DFT results

## B2 CoAl (space group Pm-3m), +1% biaxial strain in the (110) plane
AM05 results
calculated band gap Eg: 0.00 eV
measured: unstrained CoAl (Pm-3m): band gap = 0 eV (metallic, no gap)

## O4SbTa (space group Cmmm)
LDA results
calculated band gap Eg: 0.91 eV
measured: O4SbTa (Pna21): band gap = 3.7 eV (powder, diffuse reflectance)

## Ge2HfSi2Zr (space group C2)
PBEsol results
calculated band gap Eg: 0.00 eV

## BrPSc2 (space group P4/mmm)
LDA results
calculated band gap Eg: 0.00 eV